Simulation summary

Task: estimate the PBEsol result for a (010)-cut slab of O4 Ta1 Ti1 (thickness ≈ 11 Å, indices referred to the ordered cell).
Answer: a 4.670 angstrom, lattice parameter b 5.023 angstrom, average nearest-neighbor distance 1.913 angstrom and thickness d from the bottommost to the topmost atom 9.961 angstrom

Q: What does HSE06 give for Ga4 Sc1 Zr1 (Imm2, no. 44)?
A: The DOS within ~0.4 eV of EF is 0.323 states/eV per atom.

Q: What does HSE06 give for Ga2GeO (Fdd2)?
A: The calculated energy gap is 0.00 eV.

Task: estimate the PBEsol result for the (112̄0) facet of C1 Mo1 V1 (P3m1, no. 156) (5.9 Å thick).
Answer: work function Φ 3.96 eV

Q: What does r2SCAN give for a neutral Hf-on-vanadium antisite defect (Hf_V) in Hf2 S4 Se2 V1 (P3̄m1, no. 164) (36 atoms per supercell)?
A: The DOS within ~0.4 eV of EF is 0.171 states/eV per atom, the spin polarisation of the electronic states near the Fermi level is 69.94 %, the total spin magnetic moment of the cell is 3.362 Bohr magnetons and the largest local magnetic moment (spin contribution) is 1.411 Bohr magnetons.

Q: What does PBEsol give for Ba1 Bi1 Ca2 Pb1 S1 Sb1 (I4mm, no. 107) (remark: doubtful: the cell and its end members may not have kept one structure)?
A: The energy of mixing ΔE_mix (reference states: Ba₂Ca₂SbBiS and Pb₂Ca₂SbBiS, both in space group I4mm) is -14.45 meV atom⁻¹.

Task: estimate the HSE06 result for a neutral Pb interstitial in PbSnSSe (P21/m) (32-atom cell, from the pure elements) (remark: doubtful: it includes the strain energy of another functional's geometry).
Answer: energy of formation 2.16 eV

Q: What does PET-OMat-S (machine-learned potential) give for L12 VPd₃?
A: The modulus of rigidity (Hill average) is 81.71 GPa, the Young's modulus (Voigt–Reuss–Hill average) is 211.9 GPa, the single-crystal elastic constant C11 is 243.3 GPa, the single-crystal elastic constant C12 is 138.6 GPa, the single-crystal elastic constant C44 is 110.1 GPa and the Poisson's ratio (Voigt–Reuss–Hill average) is 0.296.
In the lab, VPd3 (I4/mmm) shows a shear modulus of 75.5 GPa (ultrasonic sound velocities at 10 MHz).

Q: What does HSE03 give for PdCuZn2 (P4/mmm) (remark: doubtful: it relaxed to a cell whose proportions differ from the given one's by over 8%)?
A: The DOS within ~0.4 eV of EF is 0.291 states/eV per atom.

Q: What does PBEsol give for the (001) surface of V2MoO6 (P42/mnm) (16.5 Å film) (remark: doubtful)?
A: The specific surface energy is 1.37 J m-2.

Task: estimate the PBEsol result for the (1 0 0) facet of Ruddlesden-Popper Ba₂ZrO₄ (8.3 Å thick).
Answer: ionization energy 3.88 eV

Q: What does r²SCAN+D3(BJ) give for Ag1 Ti2 (I4/mmm, no. 139)?
A: The mean atomic volume is 16.7 Å^3/atom.

Task: estimate the HSE06 result for Co2 Cu2 Ni3 (P1̄, no. 2).
Answer: net spin moment 0.94 Bohr magnetons per atom

Q: What does LDA give for Ag substituting for Rh in Sc3Rh2In3 (P-62m) (1 in 6) (remark: doubtful: it includes the strain energy of another functional's geometry)?
A: The substitutional energy is 0.96 eV.

Task: estimate the MS-PBEl result for As replacing N (As_N) in Li8 N2 Te1 (I4₁md, no. 109) (1 in every 8 substituted).
Answer: calculated widest DOS gap near the Fermi level EF 2.304 eV and calculated energy gap between occupied and unoccupied states 2.304 eV

Q: What does PET-OMat-S (machine-learned potential) give for Ba1 Ge1 Ni2 (P6₃/mmc, no. 194)?
A: The single-crystal elastic constant C44 is 13.83 GPa, the Poisson's ratio (Voigt–Reuss–Hill average) is 0.315, the polycrystalline longitudinal sound velocity is 3.924 km s⁻¹, the vt (polycrystal) is 2.041 km s⁻¹ and the θD from the mean sound velocity is 246.9 K.